According to GGA-PBE, InLiSe2 (P4/mmm, tetragonal) has an atomic volume of 22.1 A^3/atom.
According to r2SCAN+rVV10, AlMn2Nb (Fm-3m, cubic) (nonmagnetic calculation) has a mean density of states in a window of roughly ±0.4 eV centred on EF of 1.347 states/eV per atom.
At the PBE+D3(BJ) level, Ge2CO2 (I-4m2, tetragonal) ((001) in-plane biaxial strain of +1%) shows an atomic volume of 12.2 A^3/atom.
At the LDA level, CsCl-type TlI (Pm-3m) shows a Voigt–Reuss–Hill shear modulus of 11.85 GPa, an E_Hill of 31.18 GPa, an elastic constant C11 of 45.98 GPa, an elastic constant C12 of 19.36 GPa and an elastic constant C44 of 10.96 GPa.
At the GGA-PBEsol level, ZnHgFeCr (P4mm, tetragonal) (at a pressure of 2 GPa) (remark: not the ground state) shows an atomic volume of 14.4 A^3/atom.
According to MACE-MPA-0 (machine-learned potential), CSi2N4 (P21/m, monoclinic) (remark: without LO-TO splitting) has a top zone-centre optical mode of 946 1/cm.
At the PET-OMat-S (machine-learned potential) level, Fe3Co7 (P3m1, trigonal) (remark: without LO-TO splitting) shows a top zone-centre optical mode of 267 1/cm.
In the lab, unstrained Mg (hcp, P63/mmc) shows a highest zone-centre phonon of 7.23 THz, or 241 cm⁻¹ (290 K, Γ3+ mode, from force-constant fit to measured phonon data). According to GGA-PBE, hcp Mg (P63/mmc, hexagonal) ((11-20) in-plane biaxial strain of -1.2%) (remark: without LO-TO splitting) has a top zone-centre optical mode of 245 1/cm.
According to LDA, a freestanding sheet of Ga3Se2S (remark: doubtful) has an ionization potential of 6.05 eV.
According to HSE, SnSi4Ge5 (I-4m2) (+3% biaxial strain in the (001) plane) has a calculated E_gap of 0.52 eV.
Experiment gives PbTe (Fm-3m) a volume of 29.18 Å³/atom (diffraction). According to r²SCAN, rock-salt PbTe (Fm-3m) has an atomic volume of 34.9 A^3/atom.
At the GGA-PBE level, CSi7 (P-4m2, tetragonal) shows an atomic volume of 17.6 A^3/atom.
At the GGA-PBE level, BiSbSe3 (Cc, monoclinic) ((100) in-plane biaxial strain of -1%) shows a harmonic mean of the directional hole effective masses of 0.649 mₑ, an energy relative to the unstrained structure of 0.779 meV atom⁻¹ and a mean biaxial stress (tension positive) of -0.398 GPa.
At the GGA-PBEsol level, PdPtCo2 (Pmmm, orthorhombic) shows a first-shell Pd bond distance (max.) of 2.641 angstrom.
At the r²SCAN level, ZrMnLiF7 (Cmcm, orthorhombic) shows a magnetic moment per atom of 0.50 μ_B/atom.
At the RPBE level, Al3In2P2As3 (R3m, rhombohedral) ((11-20) in-plane biaxial strain of -0.5%) shows a harmonic mean of the directional hole effective masses of 0.222 mₑ, an energy relative to the unstrained structure of 0.436 meV atom⁻¹ and a mean biaxial stress (tension positive) of -0.651 GPa.